At the GGA-PBEsol level, trigonal Ge2Sn (space group P3m1) shows a formation enthalpy of 0.07 eV per atom. According to GGA-PBE, tetragonal BaNi2PbSi (space group I4mm) has a formation enthalpy of -0.31 eV per atom. At the GGA-PBEsol level, monoclinic MoNbO8TiW (space group Pm) shows a formation enthalpy of -2.41 eV per atom. At the r²SCAN level, trigonal CNbZr (space group P3m1) shows a formation enthalpy of -0.64 eV per atom. According to r²SCAN, trigonal Au2HfO4Pb (space group P-3m1) has a formation enthalpy of -1.33 eV per atom. At the GGA-PBE level, hexagonal BrN2ScV2 (space group P-6m2) shows a formation enthalpy of -0.89 eV per atom. According to GGA-PBE, monoclinic InN3Sc2 (space group C2/m) has a formation enthalpy of -1.14 eV per atom. Measurements on NTi (B1, Fm-3m) find a formation enthalpy of -336.2 kJ/mol (298 K). At the PET-OMat-S (machine-learned potential) level, hexagonal NTi (space group P6_3/mmc) shows a formation enthalpy of -1.69 eV per atom. At the PBE+D3(BJ) level, trigonal ordered Sn0.5Ge0.5As (space group P3m1) shows a formation enthalpy of 0.08 eV per atom. At the GGA-PBEsol level, rhombohedral CPTiW (space group R3m) shows a formation enthalpy of -0.58 eV per atom. At the GGA-PBEsol level, Re3Mn3Pt2 (space group P-6m2) shows a formation enthalpy of -0.18 eV per atom. At the GGA-PBEsol level, monoclinic CoGe2Ni2PtSi2 (space group Pm) shows a formation enthalpy of -0.48 eV per atom. At the vdW-DF-cx level, In2Ga2As3Bi (space group P3m1) shows a formation enthalpy of -0.10 eV per atom. According to GGA-PBE, rhombohedral AlO6ScY2 (space group R3) (remark: doubtful: it includes the strain energy of another functional's geometry) has a formation enthalpy of -3.29 eV per atom. When HfMn2 (P63/mmc) is measured, the formation enthalpy is -60.9 kJ/mol, or -0.2104 eV/atom (powder, high-temperature direct synthesis calorimetry). At the GGA-PBE level, hexagonal HfMn2 (space group P6_3/mmc) (remark: doubtful: it includes the strain energy of another functional's geometry) shows a formation enthalpy of -0.26 eV per atom. According to GGA-PBE, hexagonal Co4GeTi (space group P-6m2) has a formation enthalpy of -0.12 eV per atom. At the RPBE level, rhombohedral AlO6Sc3 (space group R3) shows a formation enthalpy of -3.23 eV per atom. According to GGA-PBEsol, calcite-type AlBO3 has a formation enthalpy of -2.83 eV per atom. According to GGA-PBE, cubic HfZnZr2 (space group Fm-3m) has a formation enthalpy of 0.04 eV per atom. At the GGA-PBE level, CuFeOTe (space group P3m1) (remark: not the ground state) shows a formation enthalpy of -0.26 eV per atom. Experiment gives FeTe2 (Pnnm) a formation enthalpy of -17.2 kcal/mol (298 K). At the MACE-MPA-0 (machine-learned potential) level, hexagonal FeTe2 (space group P6_3/mmc) (remark: doubtful: it includes the strain energy of another functional's geometry) shows a formation enthalpy of -0.01 eV per atom. At the GGA-PBEsol level, SrPbTi2O6 (space group P4/mmm) shows a formation enthalpy of -2.81 eV per atom. At the GGA-PBEsol level, monoclinic ordered Sn0.5Si0.5O2 (space group P2_1) shows a formation enthalpy of -2.04 eV per atom. At the GGA-PBEsol level, cubic Br12CaCs4Pb3 (space group Im-3m) shows a formation enthalpy of -1.58 eV per atom. According to LDA, trigonal Mg8S3Se3Te2 (space group P3m1) has a formation enthalpy of -1.21 eV per atom. At the PET-MAD-S 1.6 (machine-learned potential) level, monoclinic ordered Mo0.5W0.5B4 (space group C2/m) shows a formation enthalpy of -0.19 eV per atom. Experiment gives Au3Cu (phase not stated) a formation enthalpy of -0.0417 eV/atom (298 K). At the GGA-PBEsol level, cubic Au3Cu (space group Pm-3m) shows a formation enthalpy of -0.02 eV per atom. According to optB88-vdW, orthorhombic AlB2N3 (space group Fmm2) has a formation enthalpy of -1.39 eV per atom. According to GGA-PBEsol, CsRbClI (space group P4mm) has a formation enthalpy of -1.79 eV per atom. According to GGA-PBEsol, K6NbSbSe8 (space group R3) has a formation enthalpy of -0.95 eV per atom. At the GGA-PBE level, SnSi6C7 (space group R3m) shows a formation enthalpy of -0.03 eV per atom. At the r²SCAN level, trigonal C6Si5Sn (space group P3m1) shows a formation enthalpy of -0.07 eV per atom.